Calculated properties

Mg2Al2S3Te2 [P-3m1] / r2SCAN+rVV10 / computed energy gap 2.64 eV
Zr₆TeSe₅ [P-62m] / LDA / computed energy gap 0.00 eV
Mn4FePtNi4 [P4/m], (110) surface, 18.8 Å film / HSE06 / computed energy gap 0.00 eV
SnZrS3 [Pnma], (010) surface, 5.5 Å film / HSE06 / computed energy gap 2.38 eV; vs observed: bulk SnZrS3 (Pnma): band gap 1.16 eV (powder, optical measurement)